Computed values

According to PBEsol, zinc-blende Si0.5Ge0.5 has a calculated band gap of 0.46 eV. Measurements on Si0.5Ge0.5 (alloy, amorphous) find an optical gap of 1.45 eV (film, hydrogenated a-Si,Ge:H, about 50 at.% Ge, glow discharge, Tauc plot).

At the rev-vdW-DF2 level, monoclinic ordered In0.875Ga0.125Te0.5Se0.5 (Pm) (under uniaxial strain of -2% in the [100] direction) shows an energy relative to the unstrained cell of 1.855 meV/atom and a uniaxial stress, positive in tension of -0.890 GPa.

According to MACE-MPA-0 (machine-learned potential), tetragonal Ta2O5 (ditantalum pentoxide) (I4/mmm) (P = 5 GPa) has a volume of 18.3 Å³ per atom. In the lab, Ta2O5 (Pmmm) at ambient pressure shows a volume of 12.73 Å³/atom (diffraction).

According to GFN1-xTB (tight binding), tetragonal As3Ga2In (I-4m2) (-1.2% (001) biaxial strain) has a volume of 24.3 Å³ per atom.

At the GFN1-xTB (tight binding) level, monoclinic ordered InP0.625As0.375 (Pm) shows a lowest optical phonon at the zone centre (negative if imaginary) of 27.39 cm⁻¹.

At the r²SCAN level, orthorhombic ordered Cd0.8Hg0.2Se (Imm2) (using the Cd4HgS5 cell parameters) shows a calculated band gap of 0.88 eV.

At the r²SCAN level, hexagonal Al3C4Ta2 (P63/mmc) (P = 7.5 GPa) shows a lattice constant a of 3.253 Å, a lattice constant c of 21.22 Å, a density of 8.387 g/cm³, a mean distance to the nearest neighbour of 2.031 Å, a shortest distance from Ta to its first shell of neighbours of 2.190 Å and a longest distance from Ta to its first shell of neighbours of 2.418 Å.

At the PBE level, A15 Ta3Ge (Pm-3n) shows a formation energy of -0.15 eV per atom.

At the PW91 level, rhombohedral ordered Cd0.5Zn0.5MnTe2 (R3m) (uniaxial strain ∥ [11-20]: +1.6%, transverse dimensions constant) shows a hole mass (harmonic mean over directions) of 0.203 m_e and a largest spin moment on one atom of 4.723 μB.

At the GW (G₀W₀@LDA) level, stishovite (SiO2) (P42/mnm) shows a calculated band gap of 8.04 eV. As measured, it has an optical gap of 8.75 eV (single crystal, 290 K, optical absorption threshold).

At the PBEsol level, orthorhombic CGeSeZn (I212121) (+3% (100) biaxial strain) shows a calculated smallest direct gap of 0.670 eV.

According to MACE-MPA-0+D3(BJ) (machine-learned potential), trigonal ordered GaSe0.5S0.5 (P-3m1) (remark: without LO-TO splitting) has a highest zone-center phonon of 323 cm⁻¹. Measurements on GaSe0.5S0.5 (alloy, layered hexagonal, P63/mmc) find a highest zone-centre phonon of 340 cm⁻¹ (Raman spectroscopy).

At the PBEsol level, SiC2 (P-3m1) (+0.5% biaxial strain in the (0001) plane) shows a strain normal to the (0001) plane of -0.131 %.

At the WC level, trigonal ordered Hg0.5Zn0.5Se0.5Te0.5 (P3m1) (remark: doubtful) shows an elastic constant C44 of 11.00 GPa, a Poisson's ratio (Hill average) of 0.382, a longitudinal speed of sound in a polycrystal of 3.201 km/s, a transverse speed of sound in a polycrystal of 1.401 km/s and an elastic Debye temperature of 153.3 K.

At the PBEsol level, tetragonal CFe4SnTi2 (P4/mmm) (P = 8 GPa) (remark: doubtful) shows a density of states within about 0.2 eV of the Fermi level of 0.280 states/eV per atom.

At the PBE level, wurtzite copper monoiodide (remark: doubtful) shows a static dielectric constant of 7.7. In experiments on CuI (phase not stated), the static permittivity is 6.5 (4 K).

According to GFN1-xTB (tight binding), monoclinic Mo3ReS5Se3 (Pm) (remark: doubtful: it relaxed to a cell whose proportions differ from the given one's by over 8%) has a calculated band gap of 0.00 eV.

At the PBE+D3(BJ) level, InAlP2 (P-4m2) shows a volume of 22.7 Å³ per atom.

According to PW91, hexagonal GeTa (P63/mmc) has a density of states within about 0.2 eV of the Fermi level of 0.784 states/eV per atom and a mean Fermi velocity of 4.329 10⁵ m/s.

According to r2SCAN+rVV10, tetragonal ordered Mg0.5Cd0.5Te (P-4m2) has an energy relative to the Cm structure of -1.49 meV/atom.

According to GFN1-xTB (tight binding), MnP-type NiSi (Pnma) (+1% uniaxial strain along [010]) (remark: doubtful: it relaxed to a cell whose proportions differ from the given one's by over 8%) has a volume of 14.0 Å³ per atom. As measured, unstrained NiSi (Pnma) has a volume of 12.09 Å³/atom (diffraction).

According to r²SCAN, monoclinic GeSi7Sn4 (Cm) (under uniaxial strain of +1% in the [010] direction) has a density of states within about 0.4 eV of the Fermi level of 0.091 states/eV per atom, an energy relative to the unstrained cell of 0.714 meV/atom and a uniaxial stress, positive in tension of 1.031 GPa.

At the PBE level, orthorhombic AgCuO4 (Imma) (under uniaxial strain of +1% in the [010] direction) shows a lattice constant a of 5.567 Å, a lattice constant b of 6.227 Å, a lattice constant c of 9.364 Å, a density of 4.817 g/cm³, a mean distance to the nearest neighbour of 1.957 Å and a shortest distance from O to its first shell of neighbours of 1.886 Å.

At the PBE level, tetragonal ordered Mg0.2Zn0.8O (I-4m2) (-4.5% biaxial strain parallel to (100), zero out-of-plane strain) shows a mean distance to the nearest neighbour of 1.938 Å, a shortest distance from Zn to its first shell of neighbours of 1.944 Å and a longest distance from Zn to its first shell of neighbours of 1.952 Å.

At the r²SCAN level, monoclinic HfMoN4Zr2 (C2/m) shows a density of 9.278 g/cm³, a mean distance to the nearest neighbour of 2.210 Å, a lattice constant a of 10.43 Å, a lattice constant b of 3.175 Å, a lattice constant c of 5.663 Å and a β of the conventional cell of 101.7 °.

According to PBE, ScGa2AlN4 (Pm) has a lattice constant a of 5.251 Å, a lattice constant b of 3.268 Å, a lattice constant c of 5.677 Å, a density of 4.558 g/cm³, a mean distance to the nearest neighbour of 1.948 Å and a β of the conventional cell of 90.39 °.

At the PBE level, Pb2HfSnO6 (P4/mmm) shows a hole mass (harmonic mean over directions) of 1.732 m_e.

According to PW91+U, m-zirconium(IV) oxide has a calculated band gap of 3.63 eV. In experiments on it, the band gap is 5.5 eV.

According to PBE+D3(BJ), hexagonal ordered W0.5Mo0.5SeTe (P-6m2) (-1.5% (0001) biaxial strain) has a lattice constant a of 3.337 Å, a lattice constant c of 13.29 Å, a density of 8.978 g/cm³, a mean distance to the nearest neighbour of 2.622 Å, a shortest distance from W to its first shell of neighbours of 2.703 Å and a longest distance from W to its first shell of neighbours of 2.703 Å.

At the LDA level, monoclinic ordered Ta0.5Nb0.5P (Pc) (remark: doubtful: it includes the strain energy of another functional's geometry) shows a formation energy of -1.09 eV per atom.

According to LDA (VWN), cubic LiScSn (F-43m) has a calculated band gap of 0.00 eV.

At the r²SCAN level, Hf2Pt2S7Se (Cm) (on the lattice of Hf2Sn2S7Se) (remark: doubtful) shows a hole mass (harmonic mean over directions) of 1.160 m_e.